Simulation summary

We ran MACE-MPA-0 (machine-learned potential) on AlBiO$_{6}$Ti$_{2}$ (space group No. 123) (remark: without LO-TO splitting) and found that its highest Γ-point phonon frequency is 675 cm⁻¹.
We ran DFT (LDA) on zinc oxide (space group No. 123) (-2.4% biaxial strain parallel to (001)) and found that its strain energy is 33.37 meV per atom.
We ran vdW-DF-cx on graphite (carbon) (space group No. 194) ([1$\bar{1}$00], [11$\bar{2}$0] shear strain component = +1.12%) (remark: without LO-TO splitting) and found that its highest Γ-point phonon frequency is 1604 cm⁻¹. In the lab, unstrained C (graphite, P63/mmc) shows a highest zone-centre phonon of 1588 cm⁻¹ (E2u intralayer mode, IR active, infrared reflectance).
When TaWMo (space group Fmm2) (-3% biaxial strain in the (001) plane) is calculated with DFT-PBE, the a is 3.115 Å, the unit cell dimension b is 4.451 Å, the lattice constant c is 13.95 Å, the density is 15.83 g/cm³, the nearest-neighbor distance averaged over all atoms is 2.716 Å and the minimum first-shell distance around W is 2.716 Å.
We ran DFT-PBEsol on N$_{3}$Ta$_{2}$Ti (space group No. 187) (P = 4 GPa) (remark: doubtful: the average over energy may be far from the value at the Fermi level itself, and can even change the other way) and found that its density of states within about 0.2 eV of the Fermi energy is 0.411 states/eV per atom.
When CGe$_{2}$Sn$_{3}$ (space group No. 156) (-1.2% biaxial strain parallel to (0001)) is calculated with optB88-vdW, the cell volume per atom is 24.1 Å^3/atom.
When AuGaSeTe (space group No. 156) (P = 2 GPa) is calculated with SCAN, the density of states within about 0.2 eV of the Fermi energy is 0.190 states/eV per atom and the Fermi-surface average of v$_{F}$ is 2.884 10⁵ m/s.
We ran HSE06@PBE on bismuth oxyselenide (space group No. 139) (+3.6% (110) biaxial strain, out-of-plane dimension fixed) and found that its calculated energy gap is 0.96 eV.
When Li$_{2}$O$_{6}$WZr (space group No. 146) is calculated with HSE06@PBE, the calculated energy gap is 5.06 eV.
When AlGaN$_{2}$ (space group No. 156) is calculated with RPBE, the mean electronic dielectric constant ε$_{∞}$ is 5.140, the n$_{∞}$ (orientational average) is 2.267 and the double refraction (n$_{e}$ − n$_{o}$) is 0.040. In the lab, Al0.5Ga0.5N (alloy, P63mc) shows an electronic permittivity of 4.4 (film, in the basal plane, infrared ellipsometry).
When phosphorus tribromide (space group No. 173) is calculated with r2SCAN+D3(BJ), the hole effective mass (harmonic mean over directions) is 6.078 m0, the G$_{Hill}$ is 3.92 GPa, the E$_{VRH}$ is 10.02 GPa, the elastic constant C$_{11}$ is 13.52 GPa and the elastic constant C$_{12}$ is 3.68 GPa.
We ran DFT-PBE on Al$_{2}$CuRh (space group No. 123) (-1% biaxial strain parallel to (001)) and found that its density of states within about 0.2 eV of the Fermi energy is 0.296 states/eV per atom, its Fermi-surface average of v$_{F}$ is 7.254 10⁵ m/s, its strain energy is 1.316 meV per atom and its mean in-plane normal stress in the tension-positive convention is -1.675 GPa.
We ran DFT-PBEsol on a sheet of indium monosulfide (uniaxial strain of +1.2% parallel to the shortest primitive vector) and found that its electron affinity is 4.57 eV.
When AsMg$_{3}$P (space group No. 67) is calculated with DFT-PBE, the effective mass of electrons is 0.29 m0.
When CsRbSnBr2Cl4 (space group I-4m2) (+4.5% shear strain between [100] and [001]) is calculated with GLLB-SC (remark: doubtful), the hole effective mass (harmonic mean over directions) is 1.822 m0.
We ran PBE+D3 on B$_{2}$NP (space group No. 115) and found that its hole effective mass (harmonic mean over directions) is 0.281 m0.
We ran PBE+D3 on cristobalite-type boron phosphate and found that its effective mass of electrons is 0.58 m0.
We ran DFT-PBE on tetragonal calcium titanate (space group No. 140) (ε_[110] = -2%, uniaxial) and found that its calculated energy gap is 2.28 eV. In experiments on unstrained CaTiO3 (Pnma), the band gap is 3.2 eV (powder, 295 K, UV-vis absorption).
When AuI$_{4}$Na$_{3}$ (space group No. 166) is calculated with DFT-PBE, the lowest optical-branch frequency at the BZ center (negative for an imaginary mode) is -33.41 cm⁻¹.
When TiGe3O8 (space group C2/m) (on the lattice of TiSi3O8) is calculated with DFT-HSE06, the calculated energy gap is 4.06 eV.
We ran MACE-MPA-0 (machine-learned potential) on HfIrSi$_{4}$Ti$_{2}$ (space group No. 6) (+1.5% biaxial strain parallel to (001)) and found that its strain energy is 3.689 meV per atom and its mean in-plane normal stress in the tension-positive convention is 2.569 GPa.
When CdMg$_{2}$S$_{3}$SeZn (space group No. 8) (+2.4% (001) biaxial strain, out-of-plane dimension fixed) is calculated with PBE0@PBE, the calculated energy gap is 3.52 eV.
When C15 Cu$_{2}$Mg (-2.25% biaxial strain parallel to (111)) is calculated with DFT-PBEsol, the a is 6.877 Å, the density is 6.190 g/cm³, the nearest-neighbor distance averaged over all atoms is 2.550 Å, the minimum first-shell distance around Cu is 2.399 Å, the longest center-to-vertex distance in the Cu coordination polyhedron is 2.463 Å and the perpendicular strain ε$_{⊥}$ along the (111) normal is 1.660 %. In the lab, unstrained Cu2Mg (Fd-3m) shows a density of 5.76 g/cm³ (single crystal, 298 K). In the lab, unstrained Cu2Mg (Cu2Mg type (C15), Fd-3m) shows a = 7.01 Å.
We ran DFT (LDA) on Ba2NbTiO6 (space group P4/mmm) (+2% biaxial strain in the (110) plane) and found that its cell volume per atom is 13.2 Å^3/atom.